[r²SCAN] MoIr3Co2 (space group P-6m2): volume per atom = 13.6 Å³ per atom
[r2SCAN+D3(BJ)] C10H16N2S2 (space group P-1), at 1 GPa: volume per atom = 9.0 Å³ per atom
[EAM (force field)] Pd3PtNi6 (space group Pm), Pm order with 18% unlike pairs: volume per atom = 12.5 Å³ per atom
[PBEsol] FeCuSi (space group Cmcm): volume per atom = 11.1 Å³ per atom
[PBEsol] Ni3Cu7 (space group Cm): volume per atom = 11.0 Å³ per atom
[PET-OMat-S (machine-learned potential)] RhNi2Sn (space group P4/mmm): volume per atom = 13.9 Å³ per atom
[HSE06+D3] Mg2Ga2S5 (space group P-3m1), +2% biaxial strain in the (0001) plane: volume per atom = 20.7 Å³ per atom
[PBEsol] Pt10NiPd (space group P2/m): volume per atom = 14.8 Å³ per atom
[PBEsol] Sr2Mo2CP2 (space group C2/m), -1% biaxial strain in the (100) plane: volume per atom = 19.3 Å³ per atom
[PBEsol] Ti2FeCo (space group P4/mmm): volume per atom = 12.5 Å³ per atom
[rVV10] C14H12O8S4 (space group P-1), -2% biaxial strain in the (001) plane: volume per atom = 10.8 Å³ per atom [measured: unstrained C14H12O8S4 (P-1): volume 11.43 Å³/atom (100 K, diffraction)]
[LDA] C2H8N2 (space group P21/c), at 2 GPa: volume per atom = 5.6 Å³ per atom [measured: C2H8N2 (P21/c) at ambient pressure: volume 6.70 Å³/atom (296 K, diffraction)]
[PET-OMat-S (machine-learned potential)] Cu2CoGeSe4 (space group I-42m) (remark: not the ground state): volume per atom = 22.0 Å³ per atom
[r²SCAN] CaAg2Ge2 (space group I4/mmm), +1.5% biaxial strain in the (001) plane: volume per atom = 20.7 Å³ per atom [measured: unstrained CaAg2Ge2 (I4/mmm): volume 20.49 Å³/atom (diffraction)]
[r²SCAN] Ag3NbS3Se (space group R3m): volume per atom = 28.1 Å³ per atom
[HSE06] BeCP2 (space group I-42d): volume per atom = 19.4 Å³ per atom